Q: What does DFT (LDA) give for NaO3 [P21] (+1% strain applied along the [001] axis)?
A: The density of electronic states g(E) within roughly 0.2 eV on either side of the Fermi level is 1.129 states/eV per atom.

Q: What does DFT-PBEsol give for Cu5Co [Cmmm]?
A: The lowest zone-centre optic mode frequency (negative when imaginary) is 160.6 cm⁻¹.

Task: estimate the DFT-r2SCAN result for Al4CaAs4Se [R3m].
Answer: heat of formation -0.83 eV/atom

Q: What does DFT (LDA) give for VCu2RbS4 [Ama2]?
A: The computed direct gap Eg,dir is 1.197 eV.
Measurements on VCu2RbS4 (Ama2) find a band gap of 1.45 eV (optical measurement).

Task: estimate the DD-r²SCANH result for GaSc2N3 [C2/m].
Answer: computed direct gap Eg,dir 2.232 eV

Q: What does DFT-HSE06 give for GaTiSi [Cmcm] (+1.2% (001) biaxial strain)?
A: The density of electronic states g(E) within roughly 0.2 eV on either side of the Fermi level is 0.353 states/eV per atom, the strain energy per atom is 3.269 meV atom⁻¹ and the average in-plane normal stress (+ tensile, − compressive) is 2.986 GPa.

Q: What does DFT-PBEsol give for PbAg4SiS6 [Cm]?
A: The shear modulus (VRH average) is 12.28 GPa, the Hill-averaged Young's modulus is 34.41 GPa, the highest Gamma-point phonon wavenumber of the calculated cell is 511.5 cm⁻¹, the mixing energy relative to Ag2PbS3 and Ag2SiS3 in the Cmc21 structure is 3.551 meV atom⁻¹, the Poisson's ratio (Voigt–Reuss–Hill average) is 0.401 and the vL (polycrystal) is 3.748 km s⁻¹.

Q: What does DFT-PBEsol give for InCsS2 [C2/c]?
A: The mean atomic volume is 34.2 Å3/atom.

Q: What does DFT-PBEsol give for SnGa2MgN4 [I-42m]?
A: The electron effective mass m* is 0.13 m0.

Q: What does DFT-r2SCAN give for cubic ZnS (-3% strain applied along the [001] axis)?
A: The mean atomic volume is 19.4 Å3/atom.
Experimentally, unstrained ZnS (F-43m) has a volume of 19.09 Å³/atom (diffraction).

Q: What does SevenNet-0 (machine-learned potential) give for ZnRh2Cu [I-4m2]?
A: The mean atomic volume is 13.6 Å3/atom.

Task: estimate the r²SCAN+rVV10 result for SnMnCa [P4/nmm].
Answer: net magnetization 0.00 μ_B/atom

Q: What does DFT-PBEsol give for Al2NP [Pmc21]?
A: The lowest zone-centre optic mode frequency (negative when imaginary) is 130.3 cm⁻¹.

Q: What does HISS+SOC give for Ag2LiAsSe4 [I-4]?
A: The mean atomic volume is 25.2 Å3/atom.

Task: estimate the DFT-HSE06 result for SnInAg [Cm] (remark: doubtful: it includes the strain energy of another functional's geometry).
Answer: heat of formation 0.09 eV/atom

Task: estimate the DFT-HSE06 result for BaSrPdMg [R3m].
Answer: heat of formation -0.42 eV/atom

Task: estimate the DFT-HSE06 result for Cd3Y6Al2In [Immm].
Answer: mean atomic volume 25.3 Å3/atom

Q: What does DFT-HSE06 give for AlGa2P2As [P-3m1] (4.5 GPa)?
A: The lowest zone-centre optic mode frequency (negative when imaginary) is 83.50 cm⁻¹.

Task: estimate the MACE-MPA-0+D3(BJ) (machine-learned potential) result for Lu2S2Se [Immm].
Answer: mean atomic volume 24.3 Å3/atom

Q: What does optB88-vdW give for Ti3HfCN3 [P4/mmm] (remark: doubtful: it includes the strain energy of another functional's geometry)?
A: The heat of formation is -1.72 eV/atom.

Task: estimate the DFT-PBEsol result for Sr2Ca2SbBiO [I4mm] (+2% strain applied along the [001] axis).
Answer: computed direct gap Eg,dir 0.807 eV

Task: estimate the EAM (force field) result for AgCuTi [P63/mmc].
Answer: isotropic aggregate VS 1.908 km s⁻¹ and Debye temperature ΘD from the average sound velocity 254.2 K

Q: What does BEEF-vdW give for TiSeTe [P-3m1]?
A: The density of electronic states g(E) within roughly 0.2 eV on either side of the Fermi level is 0.485 states/eV per atom.

Task: estimate the rev-vdW-DF2 result for AuCuBa2 [R3m] (at the lattice parameters of Ba2CuZn).
Answer: computed energy band gap 0.00 eV